{"formula": "Sc4Zn3Ga", "sg": "R-3m", "xc": "PBEsol", "volume per atom [Å^3/atom]": 18}
{"formula": "In5AlN6", "sg": "P3m1", "xc": "GFN1-xTB (tight binding)", "volume per atom [Å^3/atom]": 17}
{"formula": "Ba4Pd4TeSe3", "sg": "Imm2", "xc": "r2SCAN", "volume per atom [Å^3/atom]": 27}
{"formula": "As5P3", "sg": "P3m1", "case": "+3% uniaxial strain along [11-20]", "xc": "vdW-DF-cx", "volume per atom [Å^3/atom]": 23}
{"formula": "TiNbPd4", "sg": "Cmmm", "xc": "PBEsol", "volume per atom [Å^3/atom]": 15}
{"formula": "Mg2H2O3", "sg": "P-3m1", "case": "-3% uniaxial strain along [11-20]", "xc": "HSE06+D3", "volume per atom [Å^3/atom]": 8}
{"formula": "Ti2VBi", "sg": "P4/mmm", "xc": "r2SCAN", "volume per atom [Å^3/atom]": 18}
{"formula": "hcp Cd", "sg": "P63/mmc", "case": "-0.75% uniaxial strain along [11-20]", "xc": "MACE-MPA-0 (machine-learned potential)", "volume per atom [Å^3/atom]": 23, "measured": "unstrained Cd (P63/mmc): volume = 21.59 Å³/atom (diffraction)"}